| compound | symmetry | system | method | remark | result | measured |
|---|---|---|---|---|---|---|
| V4Pd(100) surface | Fmmm, No. 69 | 10.7 Å film | GGA-PBEsol | - | mean nearest-neighbor separation 2.456 Å; film thickness (nucleus to nucleus) 9.650 Å; minimum distance between any two atoms 2.345 Å | - |
| Ag2Cu7Al3 | Imm2, No. 44 | - | PET-MAD-S 1.6 (machine-learned potential) | - | volume per atom 13 Å^3/atom | - |
| EuHfS3(001) surface | Pnma, No. 62 | 12.9 Å film | HSE | - | calculated electronic band gap 1.3 eV | - |
| K2PbSeTe | P-1, No. 2 | Pb-site Au (Au_Pb), 1 in 6 | BEEF-vdW | doubtful: it includes the strain energy of another functional's geometry | substitutional energy 0.9 eV | - |
| RhNiCuGa(110) surface | F-43m, No. 216 | 10.2 Å film | HISS | doubtful: it includes the strain energy of another functional's geometry | surface energy per unit area 1.9 J/m² | - |
| KVCl6(110) surface | F-43m, No. 216 | 17.0 Å film | LDA | - | calculated electronic band gap 0.8 eV | - |
| Y5Ag | P4/mmm, No. 123 | - | HSEsol | - | volume per atom 30 Å^3/atom | - |
| Cs2LiSb | Cmcm, No. 63 | - | r²SCAN | - | volume per atom 44 Å^3/atom | - |
| Mg6Te5Se | C2/m, No. 12 | - | vdW-DF-cx | doubtful | conduction-band effective mass 0.23 m0 | - |
| Ag2CrBr6 | R-3, No. 148 | sheet, 1 layer | r2SCAN+rVV10 | - | E_form -0.8 eV/atom | - |
| YSeS | P1 | - | SevenNet-0+D3(BJ) (machine-learned potential) | - | volume per atom 24 Å^3/atom | - |
| Ag2In2Te3Se | Pc, No. 7 | - | r²SCAN | - | volume per atom 33 Å^3/atom | - |
| Ti2CoGa | P4/mmm, No. 123 | Co-site Ru (Ru_Co), 1 in 8 | GGA-PBEsol | - | substitutional energy -0.3 eV | - |
| La4HF3Cl8 | Imm2 | - | r2SCAN+D3(BJ) | - | energy relative to the composition-weighted average of LaHCl2 and LaFCl2 in their P63/mmc forms 2.318 meV per atom | - |
| K2AgAuS2(010) surface | C2/m, No. 12 | 9.5 Å film | HSE03 | - | calculated E_g (direct) 2.759 eV | - |
| Ga8S8Te3Se | Pmm2, No. 25 | - | HSE | - | energy relative to the composition-weighted average of Ga2S2Te and Ga2S2Se in their I41md forms 1.927 meV per atom | - |
| Si6GeSn5 | Cm, No. 8 | neutral Si antisite on the Sn site (Si_Sn) (site 4 of 5), 36-atom cell, from the pure elements | vdW-DF3-opt1 | doubtful: it includes the strain energy of another functional's geometry | formation enthalpy -0.1 eV | - |
| La2Pd4InAl3 | C222, No. 21 | Al-site Fe (Fe_Al) (5-fold site), 1 in 9 | r²SCAN | - | density of states N(E) averaged over approximately E_F ± 0.4 eV 0.625 states/eV per atom; spin polarization near the Fermi level -5.43 %; total magnetic moment per cell 2.922 μ_B; largest on-site spin moment 3.220 μ_B | - |
| La3CSb | Pm-3m, No. 221 | - | r²SCAN | - | density of states N(E) averaged over approximately E_F ± 0.4 eV 0.678 states/eV per atom | - |
| HfTi4Se8Te2 | P-3m1, No. 164 | Ti-site Zr (Zr_Ti) (site 1 of 2), 1 in 12 | PET-OMat-S (machine-learned potential) | doubtful: it includes the strain energy of another functional's geometry | substitutional energy -0.7 eV | - |
| Ca2AgZn4Ge3 | P-4m2, No. 115 | - | GGA-PBEsol | - | a-axis lattice constant 4.147 Å; c 10.83 Å | - |
| Ba4SrAu2O8 | I4/mmm, No. 139 | - | SevenNet-l3i5+D3(BJ) (machine-learned potential) | - | elastic constant C44 28.17 GPa; highest Γ-point phonon frequency of the simulation cell 507.5 cm⁻¹; VRH Poisson's ratio 0.324 | - |
| Mo2NiAl9 | P1, No. 1 | neutral N interstitial defect (N_i), 36-atom cell | optB88-vdW | - | density of states N(E) averaged over approximately E_F ± 0.4 eV 0.388 states/eV per atom | - |
| Zr5Pt3 | P-4m2 | - | HSE | - | calculated electronic band gap 0.0 eV | Zr5Pt3 (P63/mcm): band gap 0 eV (a metal, no gap) |